Crystal	Space group	System	Theory	Remark	Result	observed
InAuNiPd	#47	-2% biaxial strain parallel to (001)	SevenNet-0 (machine-learned potential)	doubtful: it relaxed to a cell whose proportions differ from the given one's by over 8%	lowest ω_opt(Γ) (< 0 if imaginary) 48.52 cm⁻¹	-
LiK2Cs3Sb2	#166	-	DFT-PBEsol	-	bulk modulus 13 GPa	-
Ga4BSb5	#44	-	DFT-r2SCAN	-	E_f -0.06 eV per atom	-
AlMg3Ba2	#166	-	SevenNet-0 (machine-learned potential)	-	volume 31.1 Å^3/atom	AlMg3Ba2 (P63/mmc): volume = 29.41 Å³/atom (293 K, diffraction)
CaTeF6	#225	-	DFT-r2SCAN	-	electron effective mass 1.16 m0	-
HfCdO3	#63	in the unit cell of CaHfO3	DFT-HSE06	-	calculated direct gap E_g,dir 4.035 eV	-
TaNi5	P-62m	-3% uniaxial strain along [0001]	DFT-r2SCAN	-	strain energy 10.18 meV atom⁻¹; σ (uniaxial, tension positive) -9.548 GPa	-
stannite-type ZnCu2GeSe4	-	+2% biaxial strain parallel to (001)	MACE-MPA-0 (machine-learned potential)	-	lowest ω_opt(Γ) (< 0 if imaginary) 61.17 cm⁻¹	-
In2Ag3La	#65	-	optB88-vdW	-	mean density of states in a window of roughly ±0.2 eV centred on E_F 0.474 states/eV per atom	-
ZnHg3SeS2Te	#8	-	r2SCAN+D3(BJ)-ATM	-	mixing energy relative to Hg3ZnS3Te and Hg3ZnSe3Te in the R3m structure 2.470 meV atom⁻¹	-
PtTe	#166	[1-100] axis strained uniaxially by -1.2%	rVV10	without LO-TO splitting	top zone-centre optical mode 162 cm⁻¹	PtTe (R-3m): highest zone-centre phonon = 185.1 cm⁻¹ (film, Raman)
GeSi2	#74	[010] axis strained uniaxially by +0.5%	DFT-HSE06	-	calculated direct gap E_g,dir 1.533 eV	-
cuprite (Cu2O)	-	at a pressure of 4 GPa	DFT (LDA)	-	volume 11.8 Å^3/atom	Cu2O (Pn-3m) at ambient pressure: volume = 12.96 Å³/atom (diffraction)
InLa7	#225	+4.5% axial strain along [110] at fixed cross-section	AM05	-	calculated band-gap energy 0.00 eV	-
AgCu2Ba3O6	#12	-	r2SCAN+rVV10	-	mean density of states in a window of roughly ±0.4 eV centred on E_F 0.178 states/eV per atom; mixing energy relative to BaCuO2 and BaAgO2 in the P4/mmm structure -13.16 meV atom⁻¹	-
CuAlS2	P42/m	-	r2SCAN+D4	-	average electronic part of the relative permittivity 4.412; long-wavelength index of refraction (isotropic average) 2.100; signed birefringence (n_ε − n_ω) 0.105	CuAlS2 (chalcopyrite, I-42d): refractive index = 2.4
ordered Rb2Te0.5Se0.5	#123	-	DFT-PBEsol	-	volume 45.9 Å^3/atom	-
β-Lu2Si2O7	-	under biaxial strain of +3% in the (100) plane, other dimensions fixed	DD-RSH-CAM+SOC	-	calculated band-gap energy 8.47 eV	unstrained Lu2Si2O7 (C2/m): optical gap = 7.15 eV (10 K, exciton peak in synchrotron VUV luminescence excitation)
CaCuAl4Ge2	R-3m	on the lattice of CaAuAl4Ge2	DFT-PBEsol	-	mean density of states in a window of roughly ±0.2 eV centred on E_F 0.218 states/eV per atom	-
SnGe2C	#25	-	DFT-PBEsol	-	mean density of states in a window of roughly ±0.4 eV centred on E_F 0.290 states/eV per atom	-
KBrF6	R-3	-	DFT-r2SCAN	without LO-TO splitting	top zone-centre optical mode 562 cm⁻¹	highest zone-centre phonon = 566 cm⁻¹ (powder, Raman spectroscopy at room temperature)
SbTlF6	#148	-	SevenNet-l3i5 (machine-learned potential)	-	G_VRH 2.58 GPa; polycrystalline Young's modulus (Hill) 6.25 GPa; elastic constant C11 6.63 GPa; elastic constant C12 -0.38 GPa; elastic constant C13 3.66 GPa; elastic constant C33 9.94 GPa	-
Al2BaSe2Te2	#66	-	PET-OMAD-S (machine-learned potential)	-	bulk modulus 24 GPa	-
SbN9	#148	at a pressure of 2 GPa	HSE06+D3(BJ)	-	calculated band-gap energy 3.55 eV	-